Compound  Symmetry  Case  experiment  Theory  Remark  Result
AgBrF5  P-1, No. 2  -  -  r2SCAN+D4  -  bulk modulus B 19 GPa
rock-salt indium(III) arsenide (311) surface  -  -  InAs (zincblende, F-43m): work function 4.55 eV  r2SCAN+rVV10  -  work function Φ 4.77 eV
Co2ZrAl  Fm-3m, No. 225  -  -  r2SCAN, from the Fermi surface  -  mean plasma frequency 3.96 eV
CaIn2P2  P63/mmc  -  -  r²SCAN  -  formation energy -0.78 eV per atom
Sc3ZrN3  I-43m, No. 217  -  -  r²SCAN  -  magnetization M 0.00 μ_B/atom
Hf2ZrSi2  Pmc21  -  -  r²SCAN  -  crystal density 9.20 g/cm3; decomposition energy (negative if stable) 1 meV/atom; cohesion energy 6.43 eV per atom; electronic DOS g(E_F) 0.68 per eV per atom
monoclinic HfO2  P21/c  start: r²SCAN  smallest direct gap 5.61 eV (monoclinic, powder, 300 K, diffuse reflectance)  G₀W₀@r2SCAN  -  lowest direct QP gap from one-shot GW starting from r2SCAN 6.31 eV; difference between the direct and fundamental band gaps (G0W0 from r2SCAN) 0.07 eV
Ca6MoO8 (001) surface  Fm-3m, No. 225  -  -  r2SCAN+U+rVV10  -  γ_surf 0.95 J/m^2
Cd7SnSi8As4P12  P1  -  -  r2SCANh  -  mean atomic volume 22.0 Å3/atom
HoCu4Be  P-6m2, No. 187  hydrogen at an interstitial site  -  r²SCAN  4f moments left out  E_b of one added H atom 0.19 eV; ΔV on adding one H atom 2.0 Å3; net spin moment change of the simulation cell after inserting one hydrogen atom 0.00 μB
CaRu2B2  I4/mmm  interstitial C  -  r²SCAN  with one B atom pushed out of its site  ΔV on adding one C atom -4.2 Å3
Hg3CdSe4  I-42m, No. 121  -  -  r2SCAN+rVV10  -  formation energy -0.35 eV per atom
Th2Ir4Ga3  Cmce, No. 64  -  -  r²SCAN  -  intrinsic resistivity at 300 K 80.3 μΩ-cm
Mg15RuSi16O48  Cm, No. 8  -  -  HSE06  -  calculated bandgap energy 4.13 eV
Cu4MnTe4  C2/m  -  -  r²SCAN  -  formation energy -0.16 eV per atom
MnV2O5  Cmcm  -  -  r2SCAN+U+rVV10  -  formation energy -2.36 eV per atom
Ti2GaN (10-10) surface  P63/mmc, No. 194  -  -  r²SCAN  -  ΔE_F* (r2SCAN) -1.973 eV
CeRh6Ge4  P-6m2, No. 187  -  -  r²SCAN  -  magnetization M 0.00 μ_B/atom
SrCaN2 (201) surface  C2/m, No. 12  -  -  r²SCAN  -  γ_surf 0.61 J/m^2
L10 TiGa  P4/mmm  (211) surface  -  r²SCAN  -  γ_surf 1.79 J/m^2
Fe2CoGa (210) surface  F-43m, No. 216  -  -  r²SCAN  -  γ_surf 2.11 J/m^2
ZrSb  Cmcm, No. 63  -  -  r²SCAN  the magnetic order is undecided  largest site-resolved magnetic moment 0.08 μB; saturation magnetic polarisation J_s 0.03 T; magnitude of the spin polarization at the Fermi level 29 %; FM stabilisation energy against the most favourable competing order 0.0 meV per magnetic atom
InIrO4 (11-1) surface  P21/c, No. 14  -  -  r²SCAN  -  work function Φ 5.96 eV
BaAg5  P6/mmm, No. 191  neutral missing barium atom, Ba-rich  -  r²SCAN  -  energy of formation 2.24 eV